pilsenite (Bi4Te3) [R-3m] was studied in PBE+D3(BJ), where its V/N equals 33.8 Å³/atom. In the lab, it shows a volume of 34.22 Å³/atom (diffraction).

SnSiO4 [R-3m] was studied in PBE, where its V/N equals 22.8 Å³/atom.

2H-SnS2 was studied in PBE+D3(BJ), where its V/N equals 22.4 Å³/atom.

SnSi7 [Cm] (+3% uniaxial strain along [100]) was studied in r²SCAN, where its V/N equals 22.1 Å³/atom.

CoCuAl2 [P4/mmm] (+3% uniaxial strain along [001]) was studied in LDA, where its V/N equals 11.7 Å³/atom.

Zr6BiSb [P-6m2] was studied in PBE, where its V/N equals 22.7 Å³/atom.

MgGeN2 [P-6m2] was studied in PBEsol, where its V/N equals 11.0 Å³/atom.

Within PBEsol, Pd3Ni3GeSi2 [Pm] (-3% uniaxial strain along [100]) is found to have a V/N of 12.7 Å³/atom.

Within PET-MAD-S 1.6 (machine-learned potential), K2HgAs [P63/mmc] (+1% biaxial strain in the (10-10) plane) is found to have a V/N of 31.7 Å³/atom.

GeSi5 [Amm2] was studied in r²SCAN, where its V/N equals 20.5 Å³/atom.

RuCuAl [F-43m] (-1.5% biaxial strain in the (111) plane) was studied in RPBE, where its V/N equals 15.4 Å³/atom.

ordered inverse spinel Mg2TiO4 was studied in LDA, where its V/N equals 10.4 Å³/atom.